DFT results

* CoBr₂ (P3̄m1): DFT (LDA) largest spin moment on one atom 2.390 μB; vs experiment: ordered moment = 2.86 μB (for Co, 4.2 K)
* AlCu (Pm-3m): DFT-PBEsol volume 13 Å³/atom; vs experiment: AlCu (C2/m): volume = 14.03 Å³/atom (diffraction)
* B1 LuN: DFT-HSE06 calculated band gap 0.9 eV; vs experiment: band gap = 1.6 eV (rock-salt)
* CaMgGe (F4̄3m), biaxially strained by -1% in the (111) plane: DFT-r2SCAN energy relative to the unstrained cell 1.569 meV/atom, mean in-plane stress, positive in tension -0.893 GPa
* In₄Ga₃Sb₇ (R3m), ordered, space group R3m, 14% unlike pairs: DFT-PBEsol energy relative to the R3m order with 29% unlike pairs -0.651 meV/atom
* ZrTe2 (P-3m1), at 3 GPa: PBE+D3(BJ) density of states within about 0.2 eV of the Fermi level 0.360 states/eV per atom, mean Fermi velocity 5.820 10⁵ m/s, shear modulus (Hill average) 34.33 GPa, Young's modulus (Hill average) 84.59 GPa, elastic constant C11 93.98 GPa, elastic constant C12 24.35 GPa
* H₂FeO₂, 2D sheet, biaxial strain ε∥ = +0.5%: r²SCAN+rVV10 net magnetic moment 0.8 μB/atom
* spinel CuCrTiS₄ (Imma), (100) in-plane biaxial strain of +1%, no out-of-plane cell relaxation: DFT-PBEsol net magnetic moment 0.4 μB/atom